Computed values

At the GGA-PBEsol level, MgH4As2O8 (space group P-1) shows a conduction-band effective mass of 0.54 m_0.
At the HSE06@PBE level, the hafnium zirconium oxide HfZr<sub>3</sub>O<sub>8</sub> (space group Pmm2) shows a calculated E<sub>g</sub> of 6.2 eV.
According to GFN1-xTB (tight binding), Ni<sub>4</sub>GeSi<sub>3</sub> (space group Pm) ((001) in-plane biaxial strain of -0.8%) (remark: doubtful: it relaxed to a cell whose proportions differ from the given one's by over 8%) has a total energy per atom referenced to zero strain of 0.873 meV atom⁻¹ and an average of the two in-plane principal stresses (tension taken as positive) of -1.107 GPa.
At the LAK level, the indium gallium aluminum arsenide InGaAlAs<sub>3</sub> (space group P6<sub>3</sub>mc) (remark: doubtful: it includes the strain energy of another functional's geometry) shows a formation energy from the elements of -0.5 eV/atom.
At the GGA-PBE level, RbBa<sub>2</sub>PCl<sub>2</sub> (space group P-6m2) (fixed CsBa<sub>2</sub>PCl<sub>2</sub> cell) shows a mean NN distance of 3.311 Å and an average distance from the Rb site to its 6 nearest neighbors of 3.410 Å.
At the TPSS level, ZrSSe (space group R3m) (remark: doubtful: it includes the strain energy of another functional's geometry) shows a formation energy from the elements of -1.3 eV/atom.
According to GGA-PBEsol, the scandium indium gallium nitride Sc<sub>2</sub>InGaN<sub>4</sub> (space group P2/m) has a calculated minimum direct band gap of 1.829 eV.
According to r²SCAN, Cd<sub>5</sub>HgS<sub>3</sub>Te<sub>3</sub> (space group P3m1) has a cell volume per atom of 30 Å³/atom.
According to GGA-PBE, the strontium hafnium zirconium oxide Sr<sub>2</sub>HfZrO<sub>6</sub> (space group I4/m) ((001) in-plane biaxial strain of -1%) has a (001) out-of-plane strain of 0.537 %.
According to CHGNet 0.3.0 (machine-learned potential), the tantalum titanium carbide Ta<sub>2</sub>TiC<sub>3</sub> (space group P-3m1) (-1.2% [0001] uniaxial strain) has a total energy per atom referenced to zero strain of 0.909 meV atom⁻¹ and a σ (uniaxial, tension positive) of -2.132 GPa.
At the GGA-PBEsol level, VFeP2S6 (space group C2) shows a net magnetization of 0.1 μ_B/atom.
At the rigid-ion Morse (force field) level, cubic SrTiO3 (space group Pm-3m) (+3% uniaxial strain along [111]) shows a total energy per atom referenced to zero strain of 9.885 meV atom⁻¹ and a σ (uniaxial, tension positive) of 8.683 GPa.
Experiment gives unstrained CuO (C2/c) a density of 6.4 g/cm³ (293 to 298 K). At the GGA-PBEsol level, the copper oxide CuO (space group P4<sub>2</sub>/mmc) ((001) in-plane biaxial strain of -2.4%) shows a unit-cell edge length a of 2.828 Å, a c lattice constant of 5.201 Å, a ρ of 6.352 g cm⁻³, a mean NN distance of 1.921 Å, a shortest Cu nearest-neighbour distance of 1.921 Å and a distance from Cu to its farthest first-shell neighbor of 1.921 Å.
According to PET-MAD-S 1.6 (machine-learned potential), 6R-CaGe2 (space group R-3m) has a cell volume per atom of 23 Å³/atom.
According to HSE06@PBE, HfSnSSe3 (space group P3m1) (-1.5% biaxial strain in the (0001) plane) has a calculated E<sub>g</sub> of 1.0 eV.
Experimentally, unstrained BaFCl (P4/nmm) has a volume of 23.25 Å³/atom (diffraction). According to PET-OMAD-S (machine-learned potential), PbFCl-type BaFCl (+1% [110] uniaxial strain) has a cell volume per atom of 23 Å³/atom.
According to HSE, Pb<sub>4</sub>SnS<sub>2</sub>Te<sub>3</sub> (space group C2/m) has a calculated E<sub>g</sub> of 0.4 eV.
At the GGA-PBE level, Zr<sub>3</sub>Nb<sub>3</sub>C<sub>2</sub>N<sub>4</sub> (space group P4mm) ((001) in-plane biaxial strain of -1.5%) shows a unit-cell edge length a of 3.150 Å, a c lattice constant of 13.73 Å, a ρ of 7.708 g cm⁻³, a mean NN distance of 2.217 Å, a shortest Zr nearest-neighbour distance of 2.228 Å and a distance from Zr to its farthest first-shell neighbor of 2.369 Å.
At the PET-OMat-S (machine-learned potential) level, the gallium aluminum telluride GaAlTe<sub>3</sub> (space group Imma) (remark: without LO-TO splitting) shows a highest Γ-point phonon frequency of 302 cm⁻¹.
At the Stillinger-Weber (force field) level, cubic HgTe (space group F-43m) (+2.4% [001] uniaxial strain) shows a total energy per atom referenced to zero strain of 1.804 meV atom⁻¹ and a σ (uniaxial, tension positive) of 0.726 GPa.
At the r2SCAN+D3(BJ) level, In8Se5S3 (space group Cm) shows a conduction-band effective mass of 0.14 m_0.
At the r²SCAN level, ScBP<sub>2</sub> (space group P-3m1) (+0.75% [0001] uniaxial strain) shows an electronic density of states near the Fermi level (within about 0.2 eV) of 0.438 states/eV per atom.
At the LDA level, intermetallic V<sub>3</sub>Fe<sub>3</sub>Co<sub>2</sub> (space group P-4m2) ((001) in-plane biaxial strain of +1%) shows a calculated E<sub>g</sub> of 0.0 eV.
At the PET-MAD-S 1.6 (machine-learned potential) level, B<sub>2</sub>S<sub>2</sub>Te (space group I4<sub>1</sub>md) shows a formation energy from the elements of -0.2 eV/atom.
At the PET-OMat-S (machine-learned potential) level, the sodium magnesium antimonide NaMgSb (space group P4/nmm) shows a formation energy from the elements of -0.5 eV/atom.
At the r2SCAN+D3(BJ) level, NbPtTe4 (space group P2/m) shows a ρ of 8.172 g cm⁻³, a mean NN distance of 2.728 Å, a unit-cell edge length a of 6.019 Å, a length of lattice vector b of 3.878 Å, a c lattice constant of 6.950 Å and an angle β between the conventional lattice vectors a and c of 90.50 degrees.
According to PBEsol+D3, Zn<sub>3</sub>SeTe<sub>2</sub> (space group I-4m2) has a softest optical mode frequency at q = 0 (negative if unstable) of 47.44 cm⁻¹.
At the MACE-MPA-0 (machine-learned potential) level, Pb<sub>2</sub>SnS<sub>2</sub>Se (space group Imm2) ((001) in-plane biaxial strain of +1.5%) shows a cell volume per atom of 28 Å³/atom.
At the EAM (force field) level, intermetallic TaW<sub>6</sub> (space group C2/m) shows a cell volume per atom of 16 Å³/atom.
According to LDA (VWN), SrMgI4 (space group R-3m) has a calculated E<sub>g</sub> of 1.6 eV.
According to GW (G₀W₀@PBE), InGa3SeS3 (space group P3m1) has a calculated E<sub>g</sub> of 2.0 eV.
According to GGA-PBEsol, fluorite-type CoSi2 (space group Fm-3m) (remark: without LO-TO splitting) has a highest Γ-point phonon frequency of 345 cm⁻¹.